Computed values

- tetragonal Li$_4$SrSe$_2$I$_2$ (P4/mmm, tetragonal): DFT-PBEsol CBM effective mass 0.55 mₑ
- cubic Zr$_3$VC$_4$ (Pm-3m, cubic), (110) in-plane biaxial strain of +1%: PET-OMat-S (machine-learned potential) strain energy E$_s$ 3.523 meV per atom, half-trace of the in-plane stress tensor (compression negative) 4.607 GPa
- monoclinic Ta$_2$HfNbV$_2$C$_4$ (Pm, monoclinic): DFT-PBE lattice parameter a 5.411 Å, unit-cell edge length b 3.123 Å, c-axis lattice parameter 7.514 Å, crystallographic density D$_x$ 10.55 g cm⁻³, average distance from each atom to its closest neighbor 2.145 Å, cell angle beta (conventional cell) 103.8 degrees
- rhombohedral KLiTa$_2$O$_6$ (R3, rhombohedral): DFT-PBEsol (remark: doubtful) directionally averaged hole effective mass (harmonic mean) 1.921 mₑ
- rhombohedral TaC (R-3m, rhombohedral): DFT-PBEsol electronic density of states near the Fermi level (within about 0.2 eV) 0.298 states/eV per atom, mean magnitude of the group velocity on the Fermi surface 3.070 10⁵ m/s
- rhombohedral WMoN$_2$ (R3, rhombohedral), (11-20) in-plane biaxial strain of -1.2%: MACE-MPA-0 (machine-learned potential) volume per atom 10 Å³/atom
- tetragonal Sn$_3$GeSe$_4$ (I4/mmm, tetragonal): DFT (LDA) volume per atom 24 Å³/atom
- tetragonal Cu$_4$GaAsO$_8$ (I-4m2, tetragonal): DFT (LDA) electronic density of states near the Fermi level (within about 0.4 eV) 0.547 states/eV per atom, maximum spin magnetic moment on a single atom 0.001 μ_B
- BaHfIr6Si4 (P6/mmm): DFT-PBEsol crystallographic density D$_x$ 13.48 g cm⁻³, average distance from each atom to its closest neighbor 2.537 Å, lattice parameter a 5.531 Å, c-axis lattice parameter 7.357 Å, avg. NN distance at the Hf site (20 neighbors) 3.297 Å
- trigonal CdHg$_2$STe$_2$ (P3m1, trigonal): MACE-MPA-0 (machine-learned potential) lowest zone-center optical phonon frequency (negative if imaginary) 20.54 cm-1
- cubic MgCr$_2$O$_4$ (Fd-3m, cubic), uniaxial [111] strain of -0.8%: DFT-PBEsol (remark: not the ground state) lattice parameter a 8.320 Å, crystallographic density D$_x$ 4.436 g cm⁻³, average distance from each atom to its closest neighbor 1.975 Å, min. Mg–1NN distance 1.967 Å, longest Mg–neighbour distance in the first coordination sphere 1.974 Å, mean transverse normal strain 0.227 %; vs experimental value: unstrained MgCr2O4 (H1_1 (spinel type), Fd-3m): a = 8.32 Å (diffraction); unstrained MgCr2O4 (spinel, Fd-3m): density 4.4 g/cm³
- SrHfO3 (R3m): GLLB-SC computed VBM–CBM gap 6.9 eV; vs experimental value: SrHfO3 (cubic perovskite, Pm-3m): band gap 6.1 eV
- tetragonal HfNbO₄ (I4̄m2): DFT-PBE crystallographic density D$_x$ 6.733 g cm⁻³, average distance from each atom to its closest neighbor 2.054 Å, lattice parameter a 3.995 Å, c-axis lattice parameter 10.37 Å, avg. NN distance at the Nb site (6 neighbors) 2.063 Å
- trigonal Sr$_2$In$_2$AlPb (P3m1, trigonal), +3.6% axial strain along [1-100] at fixed cross-section: DFT-PBE average distance from each atom to its closest neighbor 3.133 Å, min. Pb–1NN distance 3.084 Å, longest Pb–neighbour distance in the first coordination sphere 3.484 Å
- trigonal Ga$_5$AlSb$_6$ (P3m1, trigonal), at a pressure of 3 GPa: DFT (r2SCAN) directionally averaged hole effective mass (harmonic mean) 0.105 mₑ
- In3P2As (P3m1), -2% biaxial strain in the (0001) plane: DFT (LDA) lattice parameter a 4.070 Å, c-axis lattice parameter 20.74 Å, crystallographic density D$_x$ 5.371 g cm⁻³, average distance from each atom to its closest neighbor 2.518 Å, min. In–1NN distance 2.505 Å, longest In–neighbour distance in the first coordination sphere 2.600 Å
- ZrSi2O6 (C222): DFT-PBEsol volume per atom 17 Å³/atom
- Hg6TeS2Se3 (C2): DFT-PBE E$_{form}$ -0.2 eV per atom
- hexagonal Mg$_4$AsI$_5$ (P-62m, hexagonal): PBE0 computed VBM–CBM gap 2.6 eV
- V4FeS8 (F-43m): SevenNet-0 (machine-learned potential) polycrystalline shear modulus in the Voigt-Reuss-Hill approximation 33.69 GPa, Hill-averaged Young's modulus 87.68 GPa, elastic stiffness c11 117.3 GPa, elastic stiffness c12 51.68 GPa, elastic stiffness c44 34.29 GPa, Poisson's ratio (Voigt–Reuss–Hill average) 0.301
- tetragonal CuGaS$_2$ (P4/mmm, tetragonal), uniaxial [001] strain of -0.8%: PBE+D3(BJ) (remark: without LO-TO splitting) maximum zone-center phonon frequency (no LO-TO splitting) 344 cm-1; vs experimental value: unstrained CuGaS2 (chalcopyrite, I-42d): highest zone-centre phonon 372 cm⁻¹ (Raman spectroscopy)
- monoclinic Ag (C2/m, monoclinic), (001) in-plane biaxial strain of -2.4%: SCC-DFTB (tight binding) volume per atom 19 Å³/atom; vs experimental value: unstrained Ag (Fm-3m): volume 17.06 Å³/atom (diffraction)
- trigonal ScGe$_2$SbS$_5$ (P3m1, trigonal): DFT (LDA) directionally averaged hole effective mass (harmonic mean) 1.086 mₑ
- wurtzite BeSe (P6$_3$mc, hexagonal): revPBE+D3(BJ) computed E$_g$^dir 4.191 eV; vs experimental value: BeSe (zincblende, F-43m): smallest direct gap 5.5 eV (direct gap at zone centre)
- tetragonal PbZnTe$_2$ (P-4m2, tetragonal), same cell size and shape as CdZnTe$_2$: DFT-PBEsol lowest zone-center optical phonon frequency (negative if imaginary) -40.78 cm-1
- tetragonal Ba$_2$FeTaO$_6$ (P4/mmm, tetragonal): DFT (LDA) lattice parameter a 3.970 Å, c-axis lattice parameter 8.054 Å, crystallographic density D$_x$ 7.947 g cm⁻³, average distance from each atom to its closest neighbor 2.121 Å, min. Ba–1NN distance 2.701 Å, longest Ba–neighbour distance in the first coordination sphere 2.960 Å
- tetragonal Ti$_2$AlCu (P4/mmm, tetragonal): EAM (force field) polycrystalline shear modulus in the Voigt-Reuss-Hill approximation 27.79 GPa, Hill-averaged Young's modulus 75.33 GPa, elastic stiffness c11 126.3 GPa, elastic stiffness c12 52.56 GPa, elastic stiffness c13 81.96 GPa, elastic stiffness c33 96.16 GPa
- cubic RbVF$_3$ (Pm-3m, cubic): MACE-MPA-0 (machine-learned potential) volume per atom 16 Å³/atom; vs experimental value: volume 14.63 Å³/atom (diffraction)
- rhombohedral HfZrO$_4$ (R-3m, rhombohedral), at a pressure of 2 GPa: DFT-PBEsol (V − V$_0$)/V$_0$ -0.748 %
- tetragonal LiInO$_2$ (P4/nmm, tetragonal), (001) in-plane biaxial strain of -1.5%: PBE+D3(BJ) (remark: without LO-TO splitting) maximum zone-center phonon frequency (no LO-TO splitting) 707 cm-1
- CdBeSeTe (P3m1): hybrid DFT (HSE06) computed VBM–CBM gap 2.1 eV
- orthorhombic YNbCoNi (Amm2, orthorhombic), at a pressure of 6 GPa: SCAN electronic density of states near the Fermi level (within about 0.2 eV) 0.732 states/eV per atom, mean magnitude of the group velocity on the Fermi surface 3.170 10⁵ m/s